First-principles data

formula & symmetry & case & method & remark & average volume per atom [Å³/atom] & expt. \\
\hline
LiCuBr$_2$ & P-4m2 & - & PBE+D3(BJ) & - & 22 & - \\
KEuHfWO6 & F-43m & - & MACE-MPA-0 (machine-learned potential) & - & 14 & - \\
NiSi & Pmmn & uniaxial [010] strain of +2.4% & MACE-MPA-0 (machine-learned potential) & doubtful: it relaxed to a cell whose proportions differ from the given one's by over 8% & 12 & unstrained NiSi (Pnma): volume = 12.10 Å³/atom (diffraction) \\
CsTlF$_3$ & Fm-3m & -2% (001) biaxial strain & PET-MAD-S 1.6 (machine-learned potential) & - & 21 & - \\
LaYAl$_2$O$_6$ & R32 & uniaxial [0001] strain of -1.2% & MACE-MPA-0 (machine-learned potential) & - & 11 & - \\
CsRbPtI$_6$ & F-43m & - & DFT (PBE) & - & 44 & - \\
KRbCo$_2$F$_6$ & Fm-3m & - & PET-OMat-S (machine-learned potential) & - & 14 & - \\
ordered Hf$_{0.6}$Zr$_{0.4}$O$_2$ & R-3m & +1.5% (10-10) biaxial strain & DFT (PBEsol) & - & 11 & - \\
HfFeCoNi & Pmm2 & - & MACE-MPA-0 (machine-learned potential) & - & 14 & - \\
berlinite (AlPO$_4$) & - & at p = 10 GPa & DFT (PBEsol) & - & 11 & AlPO4 (P3121) at ambient pressure: volume = 12.86 Å³/atom (diffraction) \\
alpha-quartz SiO2 & P3221 & -1.5% biaxial strain in the (0001) plane & DFT (PBE) & - & 13 & unstrained SiO2 (P3221): volume = 12.58 Å³/atom (298 K, diffraction) \\
ordered Na$_{0.75}$Li$_{0.25}$S & P-3m1 & +2.4% (0001) biaxial strain & DFT (PBEsol) & - & 21 & - \\